HSE06 run on Cd(OH)F [#62] finished: calculated minimum direct energy gap = 3.75 eV
HSE06 run on CuMg₃AlTe₅ [#21] finished: calculated minimum direct energy gap = 2.50 eV
HSE06 run on LaY2In3O9 [P63cm] finished: calculated minimum direct energy gap = 3.82 eV, density ρ = 6.16 g cm⁻³, signed distance to the hull of all other phases (positive above) = 5 meV/atom
HSE06 run on HgTiTeO₆ [#33] finished: calculated minimum direct energy gap = 3.56 eV
HSE06 run on ZnSiP₂ [#33] finished: calculated minimum direct energy gap = 2.24 eV, density ρ = 3.37 g cm⁻³, signed distance to the hull of all other phases (positive above) = 6 meV/atom [lab value: ZnSiP2 (I-42d): density 3.39 g/cm³ (X-ray); ZnSiP2 (chalcopyrite, I-42d): smallest direct gap 2.96 eV (298 K, at Gamma)]
HSE06 run on BiS₂ [#12] finished: calculated minimum direct energy gap = 1.88 eV
HSE06 run on SrNb₂O₄ [#25] finished: calculated minimum direct energy gap = 2.45 eV, calculated band-gap energy (incl. SOC) = 1.83 eV
HSE06 run on MgB₂C₂ [#26] finished: calculated minimum direct energy gap = 1.31 eV
HSE06 run on Gd2O2(CO3) [Pnma] finished: calculated minimum direct energy gap = 5.93 eV
HSE06 run on ordered In₁.₅Al₀.₅O₃ [#62] finished: calculated minimum direct energy gap = 3.06 eV, calculated band-gap energy (incl. SOC) = 2.97 eV, density ρ = 6.15 g cm⁻³, signed distance to the hull of all other phases (positive above) = 67 meV/atom
HSE06 run on Ba₃Sc₂O₅Cl₂ [#139] finished: calculated minimum direct energy gap = 5.48 eV
HSE06 run on ReO₂(AsO₄) [#2] finished: calculated minimum direct energy gap = 4.38 eV, calculated band-gap energy (incl. SOC) = 4.23 eV
HSE06 run on Mo₅O₁₂ [#198] finished: calculated minimum direct energy gap = 1.97 eV, density ρ = 3.50 g cm⁻³
HSE06 run on Y₄Mg₃S₉ [#141] finished: calculated minimum direct energy gap = 3.11 eV
HSEsol run on CdGaF5 [C2/c] finished: calculated minimum direct energy gap = 6.25 eV, calculated band-gap energy (incl. SOC) = 6.22 eV, density ρ = 4.89 g cm⁻³, signed distance to the hull of all other phases (positive above) = 7 meV/atom
r²SCAN+rVV10 run on Ga₂AlS₄ [#194], spin-unpolarized finished: calculated minimum direct energy gap = 2.09 eV
HSE06 run on RaHfTe₃ [#63] finished: calculated minimum direct energy gap = 0.66 eV, calculated band-gap energy (incl. SOC) = 0.00 eV
HSEsol run on rock-salt CaO finished: calculated minimum direct energy gap = 5.63 eV, density ρ = 3.47 g cm⁻³, signed distance to the hull of all other phases (positive above) = -942 meV/atom [lab value: smallest direct gap 6.88 eV (NaCl type, single crystal, 2 K, direct gap at X point), density 3.32 g/cm³ (theoretical density)]
HSE06 run on ZnIn₂SnP₄ [#121] finished: calculated minimum direct energy gap = 1.46 eV
HSE06 run on Ba3SnS5 [P4/ncc] finished: calculated minimum direct energy gap = 2.96 eV, calculated band-gap energy (incl. SOC) = 2.97 eV
HSE06 run on LiIn₂AsTeSe [#115] finished: calculated minimum direct energy gap = 1.09 eV, calculated band-gap energy (incl. SOC) = 0.83 eV
HSE06 run on Ta₂O₅ [#62] finished: calculated minimum direct energy gap = 4.57 eV, calculated band-gap energy (incl. SOC) = 4.51 eV, density ρ = 5.88 g cm⁻³, signed distance to the hull of all other phases (positive above) = 33 meV/atom [lab value: Ta2O5 (Amm2): band gap 4.0 eV (powder, diffuse reflectance); Ta2O5 (phase not stated): band gap 3.9 eV, density 8.2 g/cm³ (given as specific gravity)]
HSE06+D3 run on Ca₄Cd₅O₈(OH)F [#164] finished: calculated minimum direct energy gap = 2.22 eV, calculated band-gap energy (incl. SOC) = 2.21 eV, density ρ = 5.88 g cm⁻³, signed distance to the hull of all other phases (positive above) = 27 meV/atom
HSE06 run on HfZrO4 [Cmmm] finished: calculated minimum direct energy gap = 5.30 eV, calculated band-gap energy (incl. SOC) = 5.30 eV